* NiRhAl2 [P4/mmm]: r2SCAN formation enthalpy -0.87 eV/atom
* rhombohedral Al$_4$C$_3$: PBEsol atomic volume 11.5 Å³ per atom [measured: volume 11.42 Å³/atom (diffraction)]
* HgMgBi [P4/nmm]: PBEsol formation enthalpy -0.14 eV/atom
* cubic KTaO$_3$, -3.6% biaxial strain parallel to (001): r2SCAN theoretical energy gap 2.66 eV [measured: unstrained KTaO3 (perovskite, Pm-3m): band gap 3.5 eV]
* antifluorite Li2Se [Fm-3m]: PBEsol lowest zone-center optical phonon frequency (negative if imaginary) 288.9 cm⁻¹, lattice thermal conductivity (κ$_{xx}$ + κ$_{yy}$ + κ$_{zz}$)/3 at 300 K 11.28 W/m-K, average lattice thermal conductivity of the isotopically pure crystal at 300 K 12.38 W/m-K
* ordered HgSe$_{0.5}$Te$_{0.5}$ [P$\bar{4}$m2, No. 115]: PBEsol D$_{calc}$ 7.942 g/cm^3, average nearest-neighbor distance 2.717 Å, unit-cell parameter a 4.489 Å, lattice parameter c 6.305 Å, mean Hg-site bond distance (CN = 4) 2.744 Å
* WSiAs [P4/nmm]: PET-MAD-S 1.6 (machine-learned potential) bulk modulus K 169 GPa
* Ru$_3$Ni [P$\bar{6}$m2, No. 187]: PBEsol c$_{13}$ 171.7 GPa, c$_{33}$ 560.1 GPa, c$_{44}$ 128.7 GPa, Poisson's ratio (Hill) 0.276, longitudinal acoustic velocity (polycrystalline average) 6.654 km/s, v$_t$ (polycrystal) 3.699 km/s
* LiZnN [F$\bar{4}$3m, No. 216]: GW (G0W0 from PBEsol) theoretical direct gap E$_g$,dir 1.526 eV [measured: band gap 1.98 eV (photoacoustic spectroscopy)]
* Ga3AlN4 [P3m1]: r2SCANh theoretical energy gap 3.54 eV [measured: Al0.25Ga0.75N (alloy, amorphous): optical gap 4.1 eV (film, from transmission cutoff near 300 nm, UV-visible transmission)]
* Cu, at a pressure of 6 GPa: PET-OMAD-S (machine-learned potential) Hill shear modulus 59.87 GPa, E$_{VRH}$ 161.9 GPa, c$_{11}$ 221.9 GPa, c$_{12}$ 163.7 GPa, c$_{44}$ 96.63 GPa, Poisson's ratio (Hill) 0.353 [measured: Cu (Fm-3m) at ambient pressure: shear modulus 45 GPa (291 K), Young's modulus 120 GPa (293 K, soft), Poisson's ratio 0.34 (polycrystal, 295 K); Cu (cubic, Fm-3m) at ambient pressure: C12 121.4 GPa (single crystal, 298 K), C44 75 GPa (single crystal, 298 K); Cu (fcc, Fm-3m) at ambient pressure: C11 168.4 GPa]
* NaInSe2 [R-3m]: r2SCAN+D4 atomic volume 23.7 Å³ per atom [measured: volume 23.79 Å³/atom (diffraction)]